Calculated properties

We ran revTPSS on calcium zirconium selenide (Ca6ZrSe8) (Fm-3m) (remark: doubtful: it includes the strain energy of another functional's geometry) and found that its heat of formation is -2.0 eV per atom. We ran hybrid DFT (HSE06) on intermetallic Hf2Pd3Ag (P4mm) and found that its lowest q = 0 optical phonon frequency ν_opt (minus sign if imaginary) is 76.92 cm-1. We ran r2SCAN+D3(BJ) on Sr5BaSi2O10 (Fmm2) and found that its heat of formation is -3.2 eV per atom. We ran MS-B86bl on hafnium nitride (Hf3N) (P6_322) and found that its volume is 17 Å3/atom. We ran hybrid DFT (HSE06) on tantala (Pmmn) (+3% [010] uniaxial strain, lateral dimensions fixed) and found that its calculated minimum direct energy gap is 4.237 eV. Measurements on unstrained Ta2O5 (Amm2) find a band gap of 4.0 eV (powder, diffuse reflectance). When sodium gallium germanide (NaGaGe) (P6_3/mmc) (constrained to the NaGaSi lattice) is calculated with DFT (r2SCAN), the calculated minimum direct energy gap is 0.810 eV. We ran GAM on wurtzite gallium(III) nitride (P6_3mc) (under biaxial strain of +2% in the (10-10) plane) and found that its lowest q = 0 optical phonon frequency ν_opt (minus sign if imaginary) is 133.9 cm-1, its mean clamped-ion dielectric constant is 6.181 and its orientationally averaged refractive index in the long-wavelength limit is 2.486. As measured, unstrained GaN (P63mc) has an electronic permittivity of 5.35. As measured, unstrained GaN (wurtzite, P63mc) has a refractive index of 2.33 (visible range). We ran Stillinger-Weber (force field) on Zn5S2Se2Te (R3m) and found that its Hill shear modulus is 36.38 GPa, its VRH Young's modulus is 96.29 GPa, its elastic modulus C11 is 153.4 GPa, its elastic modulus C12 is 75.29 GPa, its elastic modulus C13 is 58.56 GPa and its elastic modulus C33 is 132.2 GPa. We ran AM05+SOC on hafnium monosulfide (P6_3/mmc) and found that its N(E) within ~0.2 eV of EF is 0.272 states/eV per atom and its Fermi-surface average of vF is 4.729 10⁵ m/s. When barium tungsten phosphide (BaWP3) (C2/m) is calculated with TASK, the N(E) within ~0.2 eV of EF is 0.283 states/eV per atom. We ran PBEsol+D3(BJ) on intermetallic SrMg2Bi2 (I4/mmm) and found that its volume is 29 Å3/atom. We ran DD-r2SCANH+SOC on barium yttrium copper selenide (BaYCuSe3) (Cmcm) (under biaxial strain of -1% in the (001) plane) and found that its calculated bandgap is 2.0 eV. We ran DFT-PBEsol on strontium gallium phosphide (SrGaP) (P4/nmm) and found that its theoretical density is 4.011 g/cm3, its mean NN distance is 2.508 Å, its lattice parameter along the a axis is 4.247 Å, its lattice constant c is 8.645 Å and its first-shell ⟨d⟩ at the Ga site is 2.260 Å. When CuSbTe (Pnma) is calculated with DFT (r2SCAN), the volume is 28 Å3/atom. We ran DFT-PBEsol on ZrTiZnIn (P4mm) and found that its θD^el is 333.6 K. We ran r2SCAN+SOC on Al2GaBAs4 (Pm) and found that its calculated minimum direct energy gap is 1.077 eV. When sodium gold fluoride (NaAuF6) (R-3) is calculated with DFT-PBEsol, the elastic modulus C44 is 8.49 GPa. When lanthanum tin antimonide (LaSn2Sb) (P4/mmm) is calculated with vdW-DF-C09 (remark: doubtful: it includes the strain energy of another functional's geometry), the heat of formation is -0.6 eV per atom. We ran hybrid DFT (HSE06) on chalcopyrite BeSiAs2 (I-42d) and found that its calculated minimum direct energy gap is 1.698 eV. We ran mTASK on TaNO (C2/m) and found that its calculated bandgap is 3.1 eV. Measurements on TaNO (C2/m) find an optical gap of 2.15 eV (roughly, at an unstated temperature). We ran hybrid DFT (HSE06) on cubic boron arsenide and found that its calculated bandgap is 1.9 eV. Experimentally, BAs (F-43m) has a band gap of 1.8 eV (approximate value). We ran WC on ScPt2Zn3 (P6/mmm) and found that its N(E) within ~0.2 eV of EF is 0.544 states/eV per atom. We ran DD-r2SCANH+SOC on cesium barium fluoride (CsBaF3) (R3c) and found that its calculated bandgap is 10.6 eV. We ran optB88-vdW on intermetallic NbAgAu3 (Cm) (remark: doubtful: it includes the strain energy of another functional's geometry) and found that its enthalpy of mixing ΔH_mix from the I4/m end members NbAu4 and NbAg4 is -38.89 meV/atom.